| Formula | Space group | System | experimental value | Functional | Result |
|---|---|---|---|---|---|
| BaPt2Al2 | I4/mmm | - | - | phonons alone in r2SCAN, at 300 K | electron mean free path λ at 300 K (r2SCAN) 9.9 nm |
| Na4H2Cl | R-3m | - | - | r2SCAN+rVV10 | transparency bandwidth above the lowest plasmon energy 2.34 eV; bandwidth of hyperbolic dispersion 1.34 eV; C*_ab 12; CIELAB L* 31; CIELAB red–green component 0.00; b* value -12 |
| CaPtB | P-6m2 | - | - | r2SCAN | D_calc 7.86 g cm⁻³; energy relative to competing phases 157 meV atom⁻¹; cohesive energy per atom 5.28 eV atom⁻¹; density of states at the Fermi energy 0.56 per eV per atom |
| PtSbS | P213 | - | - | r2SCAN | solar absorptance α_s (flat surface) 53 %; T_vis (daylight, 200 nm thick film) 0.0 % |
| Hg3PtSe2F6 | P-3m1 | - | - | HSE06 | calculated E_gap 3.06 eV |
| CsPb7 | R-3m | - | - | r2SCAN | D_calc 8.79 g cm⁻³; energy relative to competing phases 65 meV atom⁻¹; cohesive energy per atom 2.62 eV atom⁻¹; density of states at the Fermi energy 0.45 per eV per atom |
| RaAsS3 | Cmc21 | - | - | HSE06 | calculated direct gap E_g^dir 2.38 eV; calculated E_gap with SO coupling 2.23 eV |
| SrPd | Fm-3m | no spin | - | r2SCAN | D_calc 5.51 g cm⁻³; cohesive energy per atom 3.37 eV atom⁻¹; density of states at the Fermi energy 0.04 per eV per atom |
| ScAlSe3 | Pm | - | - | r2SCAN | clamped-ion dielectric permittivity ε(∞) 6.22 |
| PaWBeB | P212121 | - | - | PBEsol | atomic volume 13.7 Å³/atom |
| Ho4O5Cl2 | R-3m | - | - | r2SCAN | clamped-ion dielectric permittivity ε(∞) 3.66 |
| praseodymium oxyselenide (Pr2O2Se) | P-3m1 | - | volume = 19.66 Å³/atom (diffraction) | r2SCAN | atomic volume 20.2 Å³/atom |